Formula; Symmetry; Case; Method; Remark; Result; measured
SnIn2Te; I-42d; -; HSE06; -; calculated minimum direct band gap 0.34 eV; -
Ruddlesden–Popper Sr3Ti2O7; I4/mmm; -; PBEsol; -; cell volume per atom 13 Å^3/atom; volume = 12.92 Å³/atom (diffraction)
SrNiPdBi2; P4/nmm; -; r2SCAN+rVV10; with spin-orbit coupling; energy relative to the most stable decomposition products 69 meV per atom; -
Sb2S; P-3m1; -; r2SCAN+D4; -; mean imaginary relative permittivity ε″ due to interband transitions in the 800–2500 nm range 14.8; -
NaGe2N3; Cmc21; -; a fit to the RPA's screening (on r2SCAN's bands); -; inverse screening length 1.36 Å⁻¹; -
Sr3SnN3; R-3; -; Boltzmann equation in r2SCAN; -; "relative coherence contribution to the lattice thermal conductivity at 300 K (BTE, r2SCAN) 7.64 %; ratio of κL in the most conductive direction to that in the least conductive at 300 K (Boltzmann transport, r²SCAN) 1.16; lattice thermal conductivity along the least conductive direction at 300 K (BTE, r2SCAN) 3.14 W m⁻¹ K⁻¹; r2SCAN BTE mode-averaged phonon linewidth normalized by frequency at 300 K 2.52 %; isotropic average of the lattice thermal conductivity at 300 K at the r2SCAN level 3.48 W m⁻¹ K⁻¹"; -
In8NiY2; P4/mmm; (112) surface plane, non-spin-polarized; r2SCAN; -; surface energy per unit area 0.8 J/m2; -
ScHf2N2; Immm; -; r2SCAN; -; formation energy per atom -1.6 eV per atom; -
Ta3GaC; Cmcm; -; r2SCAN, intrinsic part, bands filled at 300 K; -; "unconventional spin Hall conductivity (r²SCAN, spin polarisation along the spin flow) 149 ħ/e S/cm; r2SCAN SHC -1166 ħ/e S/cm"; -
trititanium aluminide; P63/mmc; (0001) surface plane; r2SCAN; -; vacuum work function 4.3 eV; -
hexagonal cadmium sulphide; -; -; DD-RSH-CAM with spin-orbit coupling; -; calculated DD-RSH-CAM minimum direct gap minus fundamental gap 0.00 eV; -
Pb2TlSe3; Immm; -; r2SCAN+rVV10, from the Fermi surface; -; average plasma frequency 2.99 eV; -
Ti5O2; C2/m; start: HSE06; G₀W₀@HSE06 with spin-orbit coupling; -; "G₀W₀ margin of the topological class 0.04 eV; E_inv (G0W0, negative for inverted bands) -0.10 eV"; -
NbMnLaSrO6; P21; -; HSE06, on the structure from r2SCAN, of the electrons alone, at long wavelengths; -; "optical index n 2.106; Δn 0.031"; -
CuAu-ordered InGaP2; P-4m2; -; G₀W₀@r2SCAN; -; "electron energy at the onset of rapid impact ionization from G0W0 5.74 eV; calculated G0W0 quasiparticle gap used in the ionisation rate calculation 1.83 eV; fast impact ionisation onset E_onset for holes (G₀W₀) 5.0 eV; G0W0 quasiparticle lifetime of electrons 15 eV above the conduction band minimum 0.50 fs"; InGaP2 (alloy, F-43m): band gap = 1.9 eV (295 K)
Bi4La5Se; Immm; -; r2SCAN; -; calculated Eg 0.0 eV; -
La2Sr2O5; Cmce; gap: HSE06, wavelength: 2000, pitch: 900, height: 1000; Meep, on r2SCAN+rVV10 with the gap of HSE06; -; zone efficiency of a planar lens at 2000 nm 25.6 %; -
AlZnPS; R3m; -; HSE06; -; "HSE06 lattice thermal conductivity in the a direction at 300 K from the phonon BTE 23.29 W m⁻¹ K⁻¹; b-axis lattice thermal conductivity at 300 K (HSE06, phonon BTE) 23.29 W m⁻¹ K⁻¹; phonon thermal conductivity along c at 300 K from Boltzmann transport calculations with the HSE06 hybrid functional 19.70 W m⁻¹ K⁻¹; phonon mean-free-path at a normalised accumulated thermal conductivity of 0.5 at 300 K (Peierls–Boltzmann equation, HSE06) 167.7 nm; mean phonon thermal conductivity κph at 300 K for isotopically pure material (Boltzmann transport, HSE06) 22.93 W m⁻¹ K⁻¹; 4ph share of the total scattering rate of heat-carrying phonons at 300 K (HSE06 phonon BTE) 8.3 %"; -
In3YS6; P21/m; -; HSE06 with spin-orbit coupling where it matters, averaged at 300 K, over all directions; -; average hole effective mass (HSE06) 1.39 mₑ; -
Nb2ZrN2; R-3m; -; r2SCAN; -; "current spin polarisation (positive for majority spin) 0.00 %; lowest intraband plasma frequency over all polarization directions 5.16 eV; largest principal value of the plasma frequency tensor 5.39 eV; ρλ product 11.0 10⁻¹⁶ Ω m²; ρλ along the best axis 10.9 10⁻¹⁶ Ω m²; resistivity–mean free path product along the least favorable axis 11.2 10⁻¹⁶ Ω m²"; -
Ag2RbAsS4; I222; (001) surface plane; r2SCAN+rVV10; -; surface energy per unit area 0.3 J/m2; -
AlHf2Ge3; Amm2; -; the Boltzmann equation for a metal (on r2SCAN's electron-phonon coupling, with PBEsol's spin-orbit correction); -; "conduction-electron mean free path at 300 K calculated with r2SCAN plus any correction for spin-orbit interaction 12.8 nm; r2SCAN electron-phonon resistivity at 300 K, SOC-corrected where applicable 20.10 μΩ-cm; r2SCAN resistivity of a square wire of width 8 nm at 300 K, including any spin-orbit correction 27.8 μΩ-cm; electron Drude lifetime τD at T = 300 K from r2SCAN, with spin–orbit correction if any 17.5 fs; maximum-to-minimum directional resistivity ratio 2.84; ρel-ph (T = 300 K, lowest-resistivity direction) 11.85 μΩ-cm"; -
PbIn2O5; Pnma; -; r2SCAN; -; "mass density 7.98 g cm⁻³; energy relative to the most stable decomposition products 91 meV per atom; E_coh 4.15 eV per atom"; -
GaAl3N4; Cm; (11-1) surface; r2SCAN; -; surface energy per unit area 2.3 J/m2; -